sodium tin antimonide Na$_2$SnSb$_2$ in No. 122 by DFT (r2SCAN) -> E$_{form}$ -0.34 eV/atom
ScSBr in Pmmn by r²SCAN with independent particles and HSE06's gap, where absorption reaches 1 per μm -> threshold energy hν for an absorption coefficient of 1 per micron 3.37 eV
Cu$_3$Ga$_3$Te$_2$I$_8$ in No. 21 by a calculation of effective masses (r²SCAN on HSE06+D3's structure, without spin-orbit coupling) -> effective hole mass m$_h$* along the direction of smallest mass 0.77 mₑ, hole effective mass in the heaviest direction 12.22 mₑ, splitting between the top two valence bands at the VBM 0.05 eV, smallest splitting between the lowest and next conduction bands near the conduction band minimum 0.05 eV, closest approach in energy of the top valence band to the next lower band around the VBM 0.02 eV
HoAsS$_4$ in No. 142 by r²SCAN+rVV10 -> E$_{form}$ -1.01 eV/atom
thallium hafnium fluoride Tl$_2$HfF$_6$ in No. 216 by DFT (r2SCAN) -> magnetization M 0.00 Bohr magnetons per atom
zinc tantalum nitride Zn$_2$TaN$_3$ in No. 36 by r²SCAN, averaged at 300 K -> direction-averaged hole mass 1.78 mₑ
scandium rhodium telluride Sc$_6$RhTe$_2$ in No. 189 by r²SCAN+rVV10, for the best-conducting or the mean polarisation (remark: above a zero of ε1 at 0.95 eV that is too damped to count) -> lowest plasmon energy (best-conducting or mean polarization) 15.32 eV
BaGaN in P4/nmm by the learned potential PET-MAD, at its own relaxed structure and not DFT's -> V$_0$ (MLIP-relaxed structure) 21.88 Å^3/atom, MLIP formation energy (MLIP-relaxed structures) -0.607 eV/atom, formation energy with respect to competing phases, with relaxations and energies from the same ML interatomic potential 92 meV/atom
barium tungsten oxide Ba$_3$W$_2$O$_9$ in No. 167 by DFT (r2SCAN) -> cell volume per atom 14.9 Å^3/atom; vs observed: volume 14.80 Å³/atom (diffraction)
zirconium titanium tin carbide ZrTi$_3$Sn$_2$C$_2$ in No. 156 by DFT (r2SCAN) -> E$_{form}$ -0.80 eV/atom
intermetallic BaRu$_2$Ga$_2$ in No. 70 by DFT-PBEsol -> crystal density 7.73 g/cm^3, D(E$_F$) 0.86 per eV per atom
Hf$_2$BCl$_2$ in No. 166 by r²SCAN+rVV10 -> exfoliation energy (E$_{exf}$) 17.0 meV/Å²
lanthanum actinium oxide LaAcO$_3$ in No. 156 by hybrid DFT (HSE06) -> calculated direct band gap 5.39 eV
thallium promethium iodide TlPm$_2$I$_2$ in No. 166 by DFT (r2SCAN) -> integrated solar absorptance A$_{sol}$ of an optically flat surface 63 %, plasmonic FOM (−Re ε/Im ε) at 633 nm 0.00, R at 633 nm 29 %, reflectance contrast between polarisations at 633 nm 19 points, plasma frequency anisotropy ω$_p$,mid/ω$_p$,max along the principal axes 1
intermetallic ThRhIn$_5$ in No. 123 by DFT-PBEsol -> intrinsic resistivity at 300 K 15.5 μΩ cm
BaCN$_2$ in No. 62 by hybrid DFT (HSE06) -> calculated bandgap 4.52 eV